We ran r2SCAN+U on MnLa2O4 [P42/ncm] and found that its net magnetization is 0.00 μB/atom.

When Fe2AlB2 [Pbam] is calculated with DFT-r2SCAN, the net magnetization is 0.60 μB/atom. Experiment gives FeAl0.5B (alloy, Cmmm) a saturation moment per atom of 0.476 μB (2 K, SQUID saturation magnetization).

When Ga3Cu2 [P4/mmm] is calculated with r2SCAN+rVV10, the net magnetization is 0.00 μB/atom.

When Bi16MoLaBa38O16 [I4/mmm] is calculated with r2SCAN+rVV10, the volume per atom is 33.4 Å³/atom.

We ran r2SCAN+rVV10 on Bi8Rh5 [C2/m] and found that its shear modulus G is 25 GPa and its Young's modulus is 68 GPa.

We ran DFT-r2SCAN on Ga11AgO17 [Cmcm] and found that its volume per atom is 11.8 Å³/atom.

We ran DFT-r2SCAN on La3As2Se [Immm] and found that its E_f is -2.04 eV atom⁻¹.

When L21 TaCo2Si is calculated with DFT-r2SCAN, the max. atomic moment is 1.41 Bohr magnetons, the net magnetization is 0.69 T, the abs((N_↑ − N_↓)/(N_↑ + N_↓)) at E_F is 68 % and the energy of the lowest non-ferromagnetic order relative to the ferromagnetic state is 10 meV per magnetic atom.

When LaBa3H9 [P3m1] is calculated with DD-r2SCANH with spin-orbit coupling, the computed energy band gap is 3.38 eV.

When Tl2WO6 [P2/c] (element: Li) is calculated with the filling of voids (r2SCAN), the lithium atoms accommodated per host formula unit is 1.

When NbGa4LiCs6S12 [C2] is calculated with DFT-r2SCAN, the volume per atom is 31.9 Å³/atom.

We ran HSE06+D3 on NbSCl [P63mc] and found that its computed direct band gap is 1.75 eV, its computed electronic band gap E_g with SOC included is 1.26 eV, its theoretical density is 4.88 g cm⁻³ and its energy above the convex hull of competing phases is 62 meV per atom.

We ran DFT-r2SCAN on W3HfC4 [R3m] and found that its shear modulus G is 235 GPa and its Young's modulus is 578 GPa.

When an InCuSrS3(023) slab [Cmcm] is calculated with r2SCAN+rVV10, the specific surface energy is 0.68 J m⁻².

We ran r2SCAN+rVV10 on Mo2Te3Se [Cmce] and found that its theoretical density is 7.38 g cm⁻³, its energy above the convex hull of competing phases is 10 meV per atom and its cohesive energy E_c is 4.11 eV atom⁻¹.

When CaNb2Se4 [Pbcn] is calculated with DFT-HSE06, the computed direct band gap is 1.25 eV and the computed electronic band gap E_g with SOC included is 1.10 eV.

When GdCe4Rb7S12 [P2/m] is calculated with r2SCANh, the volume per atom is 30.0 Å³/atom.

We ran r2SCAN+D4 on Ta24AlLi6Se49 [C2/m] and found that its volume per atom is 22.0 Å³/atom.

We ran DFT-r2SCAN on ZrCuSi [Pnma] and found that its volume per atom is 15.4 Å³/atom.

We ran DFT-r2SCAN on a GaNaGeO4(100) slab [Pna21] and found that its VBM depth below vacuum is 6.36 eV.

We ran DFT-r2SCAN on the (010) surface of LiRhSn [Cmcm] (remark: on (010), next to Sn) and found that its E_a(H2(g) dissociative adsorption, r2SCAN) is 1.25 eV, its ΔE‡_diss(H2*, r²SCAN) is 1.33 eV, its transition-state (TS) energy for H2 splitting at the r2SCAN level is 1.25 eV and its E_ads(dissociated H2, adjacent fragments, r2SCAN) is 0.54 eV.

When Ni3Ge3V2O12 [C2/m] is calculated with r2SCAN+U, the E_f is -1.87 eV atom⁻¹.

When TaRe [Pm-3m] is calculated with r2SCAN+rVV10, the volume per atom is 16.1 Å³/atom.

We ran r2SCAN+rVV10 (on a learned potential's structures, which DFT didn't relax again where its forces were small, with any size correction from that potential's own relaxations) on SnTi2O6 [I41/amd] (ion: O, by: vacancy, directions: 1) (remark: here with no correction for the supercell's size) and found that its V_O hopping barrier E_mig for the easiest percolating pathway is 0.26 eV.